| Crystal | Space group | Case | experiment | Functional | Remark | Result |
|---|---|---|---|---|---|---|
| MnNiAl4 | I4/mmm | - | - | SevenNet-0 (machine-learned potential) | - | G_Hill 36.83 GPa; aggregate Young's modulus Y (VRH) 100.7 GPa |
| In5GaSe5S | P3m1, #156 | - | - | LDA | doubtful: the gap is so narrow that the bands may be crossed or inverted | theoretical band gap 0.1 eV |
| Au5Ga | R32, #155 | biaxial ε∥ = -1%, (11-20) plane | - | GGA-PBEsol | - | atomic volume 17 Å^3/atom |
| ordered In1.5Ga0.5O3 | R3, #146 | - | - | SCAN | doubtful | hole effective mass (harmonic mean over directions) 1.672 m_0 |
| Ag5CuSn2 | Pm, #6 | biaxial ε∥ = +1.6%, (001) plane | - | GGA-PBEsol | - | atomic volume 18 Å^3/atom |
| indium sulphide | R-3m, #166 | biaxial ε∥ = +0.75%, (0001) plane | unstrained In2S3 (β, I41/amd): band gap 2.0 eV (direct) | HSE06@PBE | - | theoretical band gap 1.2 eV |
| Pt2PdNiSi4 | Pm, #6 | (001) in-plane biaxial strain of +2%, no out-of-plane cell relaxation | - | GGA-PBEsol | - | average distance from each atom to its closest neighbor 2.390 Å; d_min(Si–first shell) 2.358 Å; longest Si bond length in the first coordination shell 2.777 Å |
| ordered Sn0.5Ge0.5S | R-3m, #166 | - | - | r²SCAN | - | atomic volume 22 Å^3/atom |
| CdAg | Pm-3m | - | volume 18.46 Å³/atom (diffraction) | LDA | - | atomic volume 17 Å^3/atom |
| SnPtS3Se | P3m1, #156 | biaxial ε∥ = +1.6%, (0001) plane | - | PBE+D3(BJ) | - | lattice parameter along the a axis 3.703 Å; lattice parameter c 10.82 Å; calculated density 6.317 g/cm3; average distance from each atom to its closest neighbor 2.526 Å; d_min(Pt–first shell) 2.425 Å; longest Pt bond length in the first coordination shell 2.430 Å |
| LaRhGe3 | I4mm, #107 | biaxial ε∥ = -1.5%, (110) plane | - | r²SCAN | - | density of states within about 0.2 eV of the Fermi energy 0.323 states/eV per atom; strain energy 5.484 meV per atom; ⟨σ∥⟩ (tension positive) -2.848 GPa |
| EuScCu12As7 | P-6, #174 | - | - | PBE+U | - | atomic volume 16 Å^3/atom |
| TiRh | P4/nmm, #129 | - | TiRh (P4/mmm): volume 14.95 Å³/atom (diffraction) | GGA-PBEsol | - | atomic volume 15 Å^3/atom |
| Hg3Zn3SeTe5 | P3m1, #156 | biaxial ε∥ = +1%, (0001) plane | - | GGA-PBEsol | - | atomic volume 31 Å^3/atom |
| face-centered cubic elemental ruthenium | - | - | - | GGA-PBEsol | - | density of states within about 0.2 eV of the Fermi energy 1.022 states/eV per atom; average vF 7.088 10⁵ m/s |
| B2 LaMg | Pm-3m | - | - | PET-MAD-S 1.6 (machine-learned potential) | - | longitudinal wave speed cL in a polycrystal 3.584 km s⁻¹; aggregate shear-wave velocity VS 1.951 km s⁻¹; Debye temperature from elastic wave velocities 205.0 K |
| tetragonal WSi2 | I4/mmm | -1% uniaxial strain along [001] | - | PET-OMat-S (machine-learned potential) | - | lowest zone-center optical phonon frequency (negative if imaginary) 255.6 cm⁻¹ |
| TaVFe2 | P4/mmm, #123 | - | - | GGA-PBEsol | - | heat of formation -0.2 eV/atom |
| GeSnSe4 | - | sheet | - | HSE | - | theoretical smallest direct gap 0.998 eV |
| Ge2ZrTiO6 | P4mm, #99 | - | - | MACE-MPA-0 (machine-learned potential) | - | heat of formation -2.3 eV/atom |
| hexagonal cupric sulfide | - | uniaxial strain ∥ [0001]: +3.6%, transverse dimensions constant | - | GGA-PBE | - | average distance from each atom to its closest neighbor 2.220 Å; d_min(S–first shell) 2.133 Å; longest S bond length in the first coordination shell 2.442 Å |
| Y2TiAlO6 | P4/mmm | - | - | MACE-MPA-0 (machine-learned potential) | - | atomic volume 11 Å^3/atom |
| HgMn5Se2Te4 | P3m1, #156 | - | - | LDA | - | net magnetization 2.0 μB per atom |
| Fe6PtAu | P4/mmm | - | - | GGA-PBEsol | - | bulk modulus B0 193 GPa |